## K₂Zr(BO₃)₂ (No. 166), Be_B
r2SCAN with HSE06 band edges results
remark: further charges may be stable
zero phonon line (electron capture at charge 0): 4.24 eV
relaxation energy (electron capture at charge 0): 1.35 eV
mean phonon energy (electron capture at charge 0): 73 meV
lower bound on the Huang Rhys factor (electron capture at charge 0): 18.6
classical barrier to nonradiative capture (electron capture at charge 0): 1.53 eV
emission peak if radiative (electron capture at charge 0): 2.88 eV

## Mg₂VN₃ (No. 36), Vac_V, at the defect's most favorable μ limit
r2SCAN with HSE06 band edges results
remark: further charges may be stable
formation energy with Fermi level in mid gap: 6.02 eV

## (110)-oriented EuSn₃ surface (No. 221), outermost layer EuSn, subsurface 2 Sn and, on the other side, outermost layer 2 Sn, subsurface EuSn
r2SCAN results
mean surface energy: 0.63 J/m²
mean tensile surface stress averaged over directions: 0.5 N/m

## CuAu-I ordered InGaAs₂ (No. 115), As_In
r2SCAN+rVV10 with HSE06 band edges results
remark: further charges may be stable
transition level above valence band (+2/+1): 0.23 eV
transition level below conduction band (+2/+1): 0.47 eV
transition level above valence band (+1/0): 0.59 eV
transition level below conduction band (+1/0): 0.12 eV

## (0001)-oriented MoTe₂ surface (No. 187), outermost layer Te, subsurface Mo, Te, Te, Mo, Te and Te, from the bulk band edges
r2SCAN+rVV10 results
electron affinity: 4.03 eV
experiment: MoTe2 (P63/mmc): electron affinity = 4.14 eV (film, 5.6 nm, UPS valence edge combined with the Tauc gap)

## monoclinic HfO₂, Sr_Hf–La_Hf
PBE0 results
remark: the host may rearrange around La_Hf–Sr_Hf(-1)
transition level above valence band (-1/-3): 2.00 eV

## Ni₂GeSi (No. 11), dilute P solute
r2SCAN results
remark: it replaces Si; with a chemical potential of -0.53 eV for the replaced atom
heat of solution from its element: -0.46 eV

## CuBSeS (I212121), (012) surface, ending in S over Cu2B2Se2
r2SCAN results
filled surface states above valence top: 0.27 eV
empty surface states below conduction bottom: 0.69 eV
tensile surface stress averaged over directions: 0.4 N/m